Computed values

MACE-MPA-0 (machine-learned potential) gives alumotantite (AlTaO4) (remark: without LO-TO splitting) a highest zone-center phonon frequency of 813 cm⁻¹.
GGA-PBE gives LiHgSi12 [P6/mmm] (remark: without LO-TO splitting) a highest zone-center phonon frequency of 568 cm⁻¹.
MACE-MPA-0 (machine-learned potential) gives Zr4O7Se [Pmm2] (remark: without LO-TO splitting) a highest zone-center phonon frequency of 609 cm⁻¹.
r²SCAN gives L12 Pd3Sn (remark: without LO-TO splitting) a highest zone-center phonon frequency of 198 cm⁻¹.
GGA-PBE gives NbRu [P4/mmm] (under an applied pressure of 6 GPa) (remark: without LO-TO splitting) a highest zone-center phonon frequency of 157 cm⁻¹.
GGA-PBE gives Ga2Cu [P4/mmm] (remark: without LO-TO splitting) a highest zone-center phonon frequency of 219 cm⁻¹.
GGA-PBEsol gives CuPt-type InGaP2 (remark: without LO-TO splitting) a highest zone-center phonon frequency of 351 cm⁻¹. In the lab, InGaP2 (alloy, F-43m) shows a highest zone-centre phonon of 372 cm⁻¹ (infrared transmission).
r²SCAN predicts that LaB2 [P6/mmm] (remark: without LO-TO splitting) has a highest zone-center phonon frequency of 603 cm⁻¹.
r²SCAN gives a sheet of SnSe2 (remark: without LO-TO splitting) a highest zone-center phonon frequency of 260 cm⁻¹.
GGA-PBEsol gives NbWCN [Pmm2] (remark: without LO-TO splitting) a highest zone-center phonon frequency of 670 cm⁻¹.
GGA-PBE predicts that CeNi4Cd [F-43m] (uniaxially strained by -0.75% along [001]) (remark: without LO-TO splitting) has a highest zone-center phonon frequency of 284 cm⁻¹.
GGA-PBE gives InTaO4 [Cmmm] (-1% equibiaxial strain in (100)) (remark: without LO-TO splitting) a highest zone-center phonon frequency of 781 cm⁻¹. Experiment gives unstrained InTaO4 (P2/c) a highest zone-centre phonon of 829 cm⁻¹ (powder, Raman scattering).
GGA-PBEsol predicts that SC16 GaAs [Pa-3] (at 4 GPa) (remark: doubtful; without LO-TO splitting) has a highest zone-center phonon frequency of 271 cm⁻¹. In experiments on GaAs (F-43m) at ambient pressure, the highest zone-centre phonon is 269.1 cm⁻¹ (polycrystal, 295 K, micro-Raman).
GFN1-xTB (tight binding) gives W3MoS8 [P-6m2] (remark: without LO-TO splitting) a highest zone-center phonon frequency of 450 cm⁻¹.
GGA-PBEsol gives NaMgNdHg [F-43m] (remark: not the ground state; without LO-TO splitting) a highest zone-center phonon frequency of 191 cm⁻¹.
GGA-PBEsol gives Cu2InGaO4 [P2/m] (on the lattice of Cu2InAlO4) (remark: without LO-TO splitting) a highest zone-center phonon frequency of 721 cm⁻¹.
rigid-ion Morse (force field) gives TiSn3O8 [Immm] (remark: without LO-TO splitting) a highest zone-center phonon frequency of 879 cm⁻¹.
Stillinger-Weber (force field) gives wurtzite GaN [P63mc] (remark: without LO-TO splitting) a highest zone-center phonon frequency of 867 cm⁻¹. Measurements on it find a highest zone-centre phonon of 692 cm⁻¹ (300 K, inelastic x-ray scattering).
LDA predicts that hexagonal diamond Si [P63/mmc] (remark: without LO-TO splitting) has a highest zone-center phonon frequency of 506 cm⁻¹. Experiment gives Si (P63/mmc) a highest zone-centre phonon of 516 cm⁻¹ (4-layer polytype, powder, Raman at room temperature).
GGA-PBE predicts that t-HfO2 (uniaxially strained by -1.5% along [100]) (remark: without LO-TO splitting) has a highest zone-center phonon frequency of 657 cm⁻¹. Measurements on unstrained HfO2 (P21/c) find a highest zone-centre phonon of 773 cm⁻¹ (Raman scattering).
GGA-PBEsol gives ZrSi2N4 [R3m] (on the lattice of GeSi2N4) (remark: without LO-TO splitting) a highest zone-center phonon frequency of 1098 cm⁻¹.
GGA-PBEsol predicts that rock-salt ZnO [Fm-3m] (uniaxially strained by +1% along [110]) (remark: without LO-TO splitting) has a highest zone-center phonon frequency of 255 cm⁻¹. When ZnO (P63mc) is measured, the highest zone-centre phonon is 552 cm⁻¹ (the silent B1 mode, at 10 K, by inelastic neutron scattering, on a single crystal).
GGA-PBE gives GaAlP2 [P-4m2] ((001) biaxial strain, ε∥ = +2%, ε⊥ = 0) (remark: without LO-TO splitting) a highest zone-center phonon frequency of 403 cm⁻¹.
PET-MAD-S 1.6 (machine-learned potential) predicts that In2AsBi [P-4m2] (remark: without LO-TO splitting) has a highest zone-center phonon frequency of 144 cm⁻¹.
SevenNet-0 (machine-learned potential) gives Mg4NSbI2 [I-4m2] (remark: without LO-TO splitting) a highest zone-center phonon frequency of 699 cm⁻¹.
PET-OMat-S (machine-learned potential) gives TaFeAl10 [P312] (remark: without LO-TO splitting) a highest zone-center phonon frequency of 394 cm⁻¹.
PET-MAD-S 1.6+D3(BJ) (machine-learned potential) gives BiSbSeTe2 [R3m] (remark: without LO-TO splitting) a highest zone-center phonon frequency of 175 cm⁻¹.
PET-MAD-S 1.6 (machine-learned potential) predicts that LaAu2Si2 [I4/mmm] (remark: without LO-TO splitting) has a highest zone-center phonon frequency of 477 cm⁻¹.
GGA-PBE predicts that MgZn2O3 [Imm2] (+2% equibiaxial strain in (001)) (remark: without LO-TO splitting) has a highest zone-center phonon frequency of 517 cm⁻¹.
PET-MAD-S 1.6 (machine-learned potential) predicts that SnGeSeTe [Pmm2] (-0.75% biaxial strain in the (001) plane) (remark: without LO-TO splitting) has a highest zone-center phonon frequency of 171 cm⁻¹.
PET-OMAD-S (machine-learned potential) gives Al2PAs [P-4m2] (remark: without LO-TO splitting) a highest zone-center phonon frequency of 436 cm⁻¹.
GFN1-xTB (tight binding) gives B20 CoSi [P213] (+1.5% biaxial strain in the (111) plane) (remark: without LO-TO splitting) a highest zone-center phonon frequency of 407 cm⁻¹. When unstrained CoSi (B20 cubic, P213) is measured, the highest zone-centre phonon is 423.4 cm⁻¹ (single crystal, 40 K, inelastic neutron scattering).